Computed values

compound; symmetry; system; functional; remark; result; observed
Fe3CoAl4; P4/mmm; external pressure of 8 GPa; LDA; -; "density of states within about 0.2 eV of the Fermi level 0.880 states/eV per atom; spin polarisation near the Fermi level -56.88 %; largest spin moment on one atom 0.648 μB"; -
B20 CrGe; -; external pressure of 6 GPa; r2SCAN; -; "density of states within about 0.2 eV of the Fermi level 0.636 states/eV per atom; spin polarisation near the Fermi level -3.88 %; largest spin moment on one atom 1.949 μB"; -
Cd2Pb; Fm-3m; fixed Mg2Pb cell; LDA; -; "density of states within about 0.2 eV of the Fermi level 0.295 states/eV per atom; mean Fermi velocity 10.33 10⁵ m/s"; -
TiPd7; P-6m2; -; r2SCAN; -; "density of states within about 0.2 eV of the Fermi level 0.967 states/eV per atom; shear modulus (Hill average) 53.04 GPa; Young's modulus (Hill average) 145.5 GPa; elastic constant C11 270.1 GPa; elastic constant C12 156.4 GPa; elastic constant C13 133.6 GPa"; -
LaZn2GeC; Cmcm; -; WC; -; density of states within about 0.2 eV of the Fermi level 0.418 states/eV per atom; -
KVF2Cl2; P4/mmm; -; r2SCAN; -; "density of states within about 0.2 eV of the Fermi level 0.366 states/eV per atom; spin polarisation near the Fermi level 100 %; largest spin moment on one atom 1.856 μB"; -
L12 Fe3Ge; -; (001) biaxial strain, ε = +2%; PBEsol; -; "density of states within about 0.2 eV of the Fermi level 0.787 states/eV per atom; mean Fermi velocity 2.352 10⁵ m/s; spin polarisation near the Fermi level -64.91 %; largest spin moment on one atom 2.240 μB; energy relative to the unstrained cell 3.579 meV/atom; mean in-plane stress, positive in tension 2.269 GPa"; unstrained Fe3Ge (Pm-3m): ordered moment 2.2 μB (for Fe, by magnetisation measurements)
Zr2InN; R3m; -; PBEsol; -; "density of states within about 0.2 eV of the Fermi level 0.450 states/eV per atom; mean Fermi velocity 3.779 10⁵ m/s"; -
BaLaFeRuO6; I-4; -; mBEEF; -; "density of states within about 0.2 eV of the Fermi level 0.230 states/eV per atom; spin polarisation near the Fermi level -100 %; largest spin moment on one atom 3.961 μB"; -
Ag2Au6InSb; C2; -; AM05; -; density of states within about 0.2 eV of the Fermi level 0.260 states/eV per atom; -
Si5C3Ge2; P3m1; -; SCAN; -; density of states within about 0.2 eV of the Fermi level 0.157 states/eV per atom; -
TiPd3; Pmmn; (001) biaxial strain, ε = -1.5%; SOGGA; doubtful: the average over energy may be far from the value at the Fermi level itself, and can even change the other way; density of states within about 0.2 eV of the Fermi level 0.466 states/eV per atom; -
Sc3Cu2Zn; P4/mmm; -; PBEsol; -; density of states within about 0.2 eV of the Fermi level 0.738 states/eV per atom; -
AlB2-type PuB2; -; -; PBEsol+SOC; not the ground state; "density of states within about 0.2 eV of the Fermi level 1.322 states/eV per atom; largest spin moment on one atom 3.147 μB; largest orbital moment on one atom, in size 1.732 μB"; -
HfFe6Ir; P4/mmm; fixed VFe6Ir cell; r2SCAN; -; "density of states within about 0.2 eV of the Fermi level 0.439 states/eV per atom; spin polarisation near the Fermi level -7.02 %; largest spin moment on one atom 2.750 μB"; -
Ce2GeCl2; P-3m1; -; rev-vdW-DF2; -; "density of states within about 0.2 eV of the Fermi level 2.711 states/eV per atom; spin polarisation near the Fermi level 90.09 %; largest spin moment on one atom 0.848 μB"; -